DFT results

| Compound | Symmetry | Case | Functional | Remark | Result | experiment |
|---|---|---|---|---|---|---|
| Be$_{3}$Mn(111) slab | Pm-3m, no. 221 | slab thickness = 5.6 Å | r2SCAN meta-GGA | - | net magnetization 0.5 μB per atom | - |
| zinc-blende InSb(110) slab | - | slab thickness = 6.9 Å | r2SCAN meta-GGA | - | ionization potential (IP) 4.8 eV | ionisation energy 4.84 eV (single crystal, (110) face, 1x1 surface) |
| W4Se5Te3 | P3m1 | neutral Te interstitial, 36-atom cell | PBE+D3(BJ) | doubtful: the cells may differ in a second way, such as a distortion that only some of them made, so their differences needn't come from the stated change | maximum change in position of a host atom 1.864 angstrom | - |
| LuScB$_{2}$O$_{6}$ | R-3, no. 148 | - | DFT (PBE) | - | unit-cell parameter a 4.881 angstrom; length of lattice vector c 15.91 angstrom | - |
| MgCd$_{2}$ZnO$_{4}$ | P3m1, no. 156 | - | DFT (PBEsol) | - | VRH shear modulus G 25.10 GPa; E$_{VRH}$ 70.08 GPa; stiffness matrix element C11 140.1 GPa; stiffness matrix element C12 87.71 GPa; stiffness matrix element C13 94.71 GPa; stiffness matrix element C33 190.4 GPa | - |
| CsKPdBr$_{4}$ | Pmmm, no. 47 | - | DFT-LDA | - | m$_{e}$* 0.97 m₀ | - |
| ordered Ba$_{0.5}$Ca$_{0.5}$Sb$_{2}$ | Pm, no. 6 | neutral missing Sb atom (V$_\text{Sb}$) (site 3 of 4), 24-atom supercell | revPBE+D3(BJ) | - | density of states within about 0.4 eV of the Fermi energy 0.298 states/eV per atom | - |
| ordered Sn$_{0.2}$Si$_{0.8}$C | R3m, no. 160 | neutral missing C atom (V$_\text{C}$) (site 4 of 5), 40-atom supercell | PBE+D3 | doubtful: the moment doesn't fit the electron count, so bands are partly filled on this k-mesh | cell spin magnetic moment 1.124 μB; highest spin moment of any atom 0.368 μB | - |
| ordered Cs$_{0.25}$Rb$_{0.75}$ | Fm-3m, no. 225 | substitutional K on the Cs site (K$_\text{Cs}$), site fraction 1/8 | DFT (PBEsol) | - | unit-cell parameter a 11.29 angstrom; average of the 8 shortest interatomic distances from the doping site 4.746 angstrom; change in cell volume per atom -1.106 % | - |
| WMoTe4 | C2/m | sheet, 2 layers | r2SCAN meta-GGA | - | ionization potential (IP) 4.9 eV | - |
| Si | - | atomically thin sheet | GFN1-xTB (tight binding) | - | mean in-plane stiffness (2D Young's modulus) 57.33 N/m | - |
| InGa3N2As2 | Amm2 | neutral N vacancy (next to 4 Ga), 32-atom cell | DFT-LDA | doubtful: the average over energy may be far from the value at the Fermi level itself, and can even change the other way | density of states within about 0.4 eV of the Fermi energy 0.193 states/eV per atom | - |
| Ta$_{3}$Ti | Fm-3m, no. 225 | - | EAM (force field) | - | mixing energy relative to Ta and Ti in the Im-3m structure 107.9 meV per atom | - |
| Ag$_{3}$LiCd$_{2}$ | P-3m1, no. 164 | - | PET-OMat-S (machine-learned potential) | - | VRH shear modulus G 12.77 GPa; E$_{VRH}$ 35.89 GPa; ω$_{max}$(Γ) of the simulation cell 272.4 cm⁻¹; mixing energy relative to AgCd and AgLi in the Pm-3m structure -30.26 meV per atom; polycrystalline Poisson's ratio ν (Hill average) 0.405; polycrystalline longitudinal elastic wave velocity v$_{l}$ 3.112 km/s | - |
| Ge$_{2}$Si | P-1, no. 2 | neutral missing Ge atom (V$_\text{Ge}$) (site 2 of 4), 24-atom host supercell, Ge-rich regime | PBE+rVV10L | doubtful: it includes the strain energy of another functional's geometry | E$_{f}$ 2.3 eV | - |
| ordered Sn$_{0.125}$Ge$_{0.25}$Si$_{0.625}$ | Cm, no. 8 | - | DFT (PBE) | - | cell volume per atom 23 Å³/atom | - |
| GaIn$_{3}$PAs$_{3}$ | Amm2, no. 38 | neutral As self-interstitial (As$_\text{i}$), 32-atom supercell | DFT (PBE) | - | maximum change in position of a host atom 1.419 angstrom | - |
| LiAsSe2 | Cc | (010) surface, 10.8 Å film | PBE0@PBE | - | E$_{vac}$ − E$_{CBM}$ 3.8 eV | - |
| HfZr$_{2}$N$_{3}$ | P-3m1, no. 164 | - | DFT (PBE) | - | compression modulus 254 GPa | - |
| Co$_{4}$Pd$_{3}$(100) slab | C2/m, no. 12 | slab thickness = 5.2 Å | MEAM (force field) | - | surface energy per unit area 2.2 J/m² | - |
| SrIn2As2 | P63/mmc | - | DFT (PBEsol) | doubtful: it includes the strain energy of another functional's geometry | formation energy -0.6 eV per atom | - |
| SrNi$_{2}$Ge$_{2}$ | I4/mmm, no. 139 | - | DFT (PBEsol) | - | unit-cell parameter a 4.130 angstrom; length of lattice vector c 10.18 angstrom; theoretical density 6.699 g/cc; average distance from each atom to its closest neighbor 2.531 angstrom; shortest interatomic contact 2.353 angstrom | a = 4.17, c = 10.25 Å |
| Pd2In3 | P-3m1 | Sn substituting for In (11-fold site), 1 in 18 | DFT (PBE) | - | ΔE$_{sub}$ 0.1 eV | - |
| BN | P-6m2 | sheet, 4 layers | HSE06@PBE | - | calculated band-gap energy 5.6 eV | BN (P-6m2): optical gap 5.83 eV (film, 1 layer, UV-vis absorption) |